Computed values

Formula; Space group; Case; Functional; Remark; Magnetization M [Bohr magnetons per atom]; measured
Mn2IrCo2PdGa2; Pmmm; -; PBEsol; -; 1.12; -
BaCrS2; P4/nmm; udud magnetic order; WC; -; 0.00; -
monoclinic TbHO2; -; -; r2SCAN; -; 1.50; -
Mo3Co3Cu; R3m; pressurized to 4 GPa; r2SCAN; -; 0.66; -
NpSi2; C2/c; ε_biax = +3% in the (001) plane; HSE06; -; 0.00; -
U3Fe2NiAl3; P-62m; -; PBEsol; doubtful; 0.34; -
RuAgF6; R-3; -; HSE06; -; 0.38; -
IrCoZn2; P4/mmm; -; rSCAN; -; 0.35; -
VSn4; I-42m; uniaxially strained by +2% along [100]; PBEsol; -; 0.00; -
Rb2MnBr4; Fmmm; +2% uniaxial strain along [001], other dimensions held; BLYP; -; 0.00; -
VAg8; I4/mmm; AFM stacking of FM (101) layers; r2SCAN; -; 0.00; -
Co4CuIn3; P4/mmm; -; LDA; -; 0.17; -
MgInVCl6; P312; -; HSE12s; -; 0.22; -
W3VS3Se5; P3m1; -; rev-vdW-DF2; -; 0.06; -
C15 LaFe2; -; -; r2SCAN; -; 1.37; -
SrSn2NiF8; P2/m; on the lattice of SrCo2NiF8; r2SCAN; -; 0.17; -
LaMn2Sn2; I4/mmm; -; r2SCAN; not the ground state; 1.61; -
EuSrTi2O6; I-42m; -0.75% biaxial strain in the (001) plane; PBEsol; -; 0.68; -
CoPt5Zn4; P4/mmm; under biaxial strain of +1% in the (001) plane, other dimensions fixed; r2SCAN; -; 0.25; -
B1 PuSb; -; -; r2SCAN; -; 2.51; net moment = 0.335 μB/atom (by magnetisation measurements)
Ca2RhZnO6; C2/m; pressurized to 5 GPa; MGGAC; -; 0.30; -
TiVSn2S8; P-3m1; under biaxial strain of -3.6% in the (0001) plane, other dimensions fixed; r2SCAN+D3(BJ); -; 0.08; -
Co3CuNi4; P2/m; -; GAM; -; 1.00; -
SrCo3O4; Cmmm; -; PBEsol+U; -; 1.12; -
DyPtSb; I-4m2; uniaxially strained by +1% along [001]; rMS-RPBEl; -; 0.00; -
Co4Rh; I4/m; -; optPBE-vdW; -; 1.52; -
Np2Rh2In; P4/mbm; -; HSE06; -; 1.37; -
Co2Pt7; P-31m; -; LDA (VWN); -; 0.64; -
CuCr2S4; I41/amd; ε_biax = +2% in the (001) plane; PBEsol; -; 0.72; unstrained CuCr2S4 (normal spinel, Fd-3m): saturation moment per atom = 0.654 μB
FeCo9Pt2; P3m1; -; HSE03; doubtful: the cell isn't fully relaxed; 1.82; -
Ni5Cu3; R-3m; -; WC; doubtful; 0.21; -
ZrRuCoGe; F-43m; -; TM; -; 0.25; -